Simulation summary

cotunnite-type ThS2 / HSE03 / calculated maximum gap around the Fermi energy: 1.651 eV / calculated gap between the highest occupied and lowest unoccupied levels: 1.651 eV
HgP4(010) (P2_1/c, no. 14), 10.4 Å film / PBE0@PBE / calculated minimum direct energy gap: 1.749 eV
In2AlPAs2(010) (Cm, no. 8), 4.1 Å film / PBE+D3(BJ) / electron affinity χ: 3.61 eV
CrFeNiCu (P4mm) / PET-OMat-S (machine-learned potential) / volume per atom: 11.4 Å^3/atom
Ga6TeSe5 (Cm, no. 8), neutral selenium antisite on the gallium site (SeGa) (site 6 of 6), 36-atom cell / PBE+D3(BJ) / average outward displacement of the defect's nearest neighbors: 0.147 Å / largest displacement of a host atom: 0.485 Å
WC(10-10) (P6_3/mmc, no. 194), 5.1 Å film / DFT (PBE) / mean nearest-neighbour distance: 2.122 Å / vertical distance between the film's topmost and bottommost nuclei: 3.806 Å / shortest interatomic distance d_min: 2.113 Å
GaAl3S6 (Cm), (010) surface, 3.6 Å film / vdW-DF / valence band maximum below the vacuum level: 5.52 eV
Ta2O5(010) (Pmmn, no. 59), 19.7 Å film / revPBE (remark: doubtful: it includes the strain energy of another functional's geometry) / γ_surf: 0.51 J/m2
orthorhombic PtSi(010) (Pnma, no. 62), 7.2 Å film / PET-MAD-S 1.6 (machine-learned potential) / γ_surf: 1.60 J/m2
Ga3Al3PSb5 (P3m1, no. 156), neutral gallium vacancy (VGa) (site 2 of 3), 36-atom cell / hybrid DFT (HSE06) (remark: doubtful) / net μ_spin per cell: 0.033 μB / maximum site-projected spin moment: 0.008 μB
WGe2 (I4/mmm) / revTPSS / electronic DOS in a window of about ±0.4 eV centered on the Fermi energy: 0.256 states/eV per atom
GeSb2Te4 (R-3m, no. 166) / DFT (PBEsol) / volume per atom: 28.8 Å^3/atom
MoAl2(010) (Cmmm, no. 65), 12.1 Å film / DFT (LDA) / electronic DOS in a window of about ±0.2 eV centered on the Fermi energy: 0.956 states/eV per atom
NbNiSi(110) (F-43m, no. 216), 3.9 Å film / DFT (PBE) (remark: doubtful: it includes the strain energy of another functional's geometry) / γ_surf: 1.94 J/m2
BiSbBr6 (C2, no. 5), atomically thin sheet, 1 layer / HSE06+D3(BJ) / electron affinity χ: 4.05 eV
α-LiSiNO, substitutional silver on the lithium site (AgLi), 1 in 8 / DFT (PBEsol) / cell parameter a: 5.235 Å / b-axis lattice constant: 6.479 Å / c: 4.783 Å / average distance from the dopant site to its 3 nearest neighbors: 2.240 Å / ΔV_atom/V_atom: 3.223 %
PtAu (P4/mmm) / DFT (PBEsol) (remark: doubtful: it includes the strain energy of another functional's geometry) / ΔH_mix from the Fm-3m end members Pt and Au: 77.75 meV/atom
CoNi3Si4 (Pmn21) / DFT (PBEsol) / electronic DOS in a window of about ±0.4 eV centered on the Fermi energy: 0.287 states/eV per atom
Al4PAs2Sb (R3m) / DFT (PBEsol) / directionally averaged hole effective mass (harmonic mean): 0.266 m0 / Hill-averaged shear modulus GH: 37.12 GPa / Young's modulus (Voigt–Reuss–Hill average): 94.42 GPa / elastic constant C11: 124.8 GPa / elastic constant C12: 43.35 GPa
KRb3Ni2O4 (Amm2) / hybrid DFT (HSE06) / calculated bandgap: 3.82 eV
M'-type YTaO4 / DFT (PBE) / volume per atom: 12.6 Å^3/atom [lab value: volume = 12.21 Å³/atom (diffraction)]
zinc-blende TiC (F-43m) / DFT (PBEsol) / cell parameter a: 4.685 Å / calculated density: 3.867 g/cm³ / mean nearest-neighbour distance: 2.029 Å / shortest interatomic distance d_min: 2.029 Å [lab value: TiC (cubic, Fm-3m): density = 4.92 g/cm³ (theoretical)]
ScAlCTe (R3m, no. 160), neutral scandium vacancy (VSc), 28-atom cell / DFT (PBEsol) / calculated gap between the highest occupied and lowest unoccupied levels: 0.261 eV
CuInTe2 (C2/m, no. 12) / DFT (PBE) (remark: without LO-TO splitting) / top zone-centre optical mode: 127 cm-1
Al4AsP3 (P-43m, no. 215) / WC / effective mass of electrons: 0.30 m0
NbWS4 (P-6m2, no. 187), neutral niobium vacancy (VNb), 24-atom cell / PBE+D3(BJ) / electronic DOS in a window of about ±0.4 eV centered on the Fermi energy: 0.280 states/eV per atom
RuIrO4 (Cmmm, no. 65), substitutional niobium on the iridium site (NbIr), 1 in 4 / DFT (LDA) / electronic DOS in a window of about ±0.4 eV centered on the Fermi energy: 0.520 states/eV per atom
PtS2 (P-3m1, no. 164), atomically thin sheet, 2 layers / hybrid DFT (HSE06) / electron affinity χ: 4.61 eV
KBiS2(11-20) (R-3m, no. 166), 8.2 Å film / DFT (r2SCAN) / mean nearest-neighbour distance: 2.716 Å / vertical distance between the film's topmost and bottommost nuclei: 6.878 Å / shortest interatomic distance d_min: 2.555 Å
rhombohedral MoSe2 / HSE06@PBE / calculated bandgap: 1.27 eV [lab value: MoSe2 (3-layer polytype, R3m): optical gap = 1.51 eV (nanostructure, 2 layers, photoluminescence)]
hexagonal CsCdBr3(10-10), 13.7 Å film / DFT (PBE) / mean nearest-neighbour distance: 3.005 Å / vertical distance between the film's topmost and bottommost nuclei: 11.32 Å / shortest interatomic distance d_min: 2.785 Å
ReWS2Se2 (Pm) / r2SCAN+rVV10 (remark: doubtful: it includes the strain energy of another functional's geometry) / enthalpy of mixing ΔH_mix from the R3m end members WSSe and ReSSe: -7.043 meV/atom